Computed values

Within DFT-LDA, Ga2 N3 Sc1 (space group I-4m2) (constrained to the Ga2AlN3 lattice) (remark: doubtful) is found to have a conduction-band effective mass of 0.41 m_0.
Cu3Au-type Pt3In was studied in GGA-PBEsol, where its bulk modulus equals 229 GPa.
NbMo2 (space group I4/mmm) was studied in GGA-PBEsol, where its DOS near E_F (about ±0.2 eV) equals 0.502 states/eV per atom, its average v_F equals 7.596 10⁵ m/s, its arithmetic mean of the Voigt and Reuss shear moduli equals 105.2 GPa, its Hill Young's modulus E_H equals 276.7 GPa, its second-order elastic constant C11 equals 442.2 GPa and its second-order elastic constant C12 equals 154.2 GPa.
rock-salt NbC (space group Fm-3m) (at 7.5 gigapascals) was studied in GGA-PBE, where its atomic volume equals 11 A^3/atom. Experiment gives NbC (Fm-3m) at ambient pressure a volume of 11.16 Å³/atom (diffraction).
Within GGA-PBEsol, CsCl-type YTl (space group Pm-3m) is found to have a second-order elastic constant C44 of 36.40 GPa and an isotropic Poisson ratio (VRH) of 0.355.
Mo2 Nb1 Ta1 (space group Fm-3m) was studied in WC, where its computed E_gap equals 0.0 eV.
Within GGA-PBEsol, Ag1 Al2 Ti1 (space group P4/mmm) is found to have a unit cell dimension a of 4.071 Å, a lattice parameter c of 3.792 Å, a theoretical density of 5.539 g/cm³ and a mean nearest-neighbour (NN) spacing of 2.782 Å.
B4 N1 P3 (space group Cm) was studied in GFN1-xTB (tight binding), where its hole eff. mass (directional harmonic avg.) equals 0.351 m_0, its arithmetic mean of the Voigt and Reuss shear moduli equals 138.4 GPa, its Hill Young's modulus E_H equals 333.0 GPa, its highest zone-center phonon frequency of the computed cell equals 890.8 cm^-1, its ΔH_mix relative to BN (P63mc) and BP (P63mc) equals 320.4 meV/atom and its isotropic Poisson ratio (VRH) equals 0.203.
C4 Si3 Ti1 (space group P-4m2) (ε_biax = +1% in the (001) plane) was studied in GGA-PBEsol, where its unit cell dimension a equals 3.157 Å, its lattice parameter c equals 8.903 Å, its theoretical density equals 3.372 g/cm³, its mean nearest-neighbour (NN) spacing equals 1.913 Å, its minimum distance from Si to its nearest neighbors equals 1.894 Å and its longest Si bond length in the first coordination shell equals 1.916 Å.
C2 Mg1 (space group I4/mmm) was studied in HSE06@PBE, where its computed E_gap equals 2.8 eV.
Within PW91, fluorite-type ScH2 (space group Fm-3m) is found to have a DOS near E_F (about ±0.2 eV) of 0.243 states/eV per atom and an average v_F of 5.442 10⁵ m/s.
Within SCAN, w-BN (sheared by +2.25% between the [11-20] and [0001] axes) is found to have a conduction-band effective mass of 0.41 m_0.
Within MS2, O6 Pb1 Sb2 (space group P-31m) is found to have a computed E_gap of 2.1 eV. Experimentally, it has an optical gap of 3.54 eV (taking the edge as indirect, at an unstated temperature, by diffuse reflectance, on a powder).
Within SevenNet-0 (machine-learned potential), δ-Al3Ni2 is found to have an atomic volume of 14 A^3/atom.
Within r²SCAN, N1 Ti1 W1 (space group P4/nmm) is found to have an atomic volume of 12 A^3/atom.
Within MACE-MPA-0 (machine-learned potential), Al1 Cu1 Ti1 (space group I4mm) (remark: without LO-TO splitting) is found to have a highest optical phonon frequency at Γ of 280 cm^-1.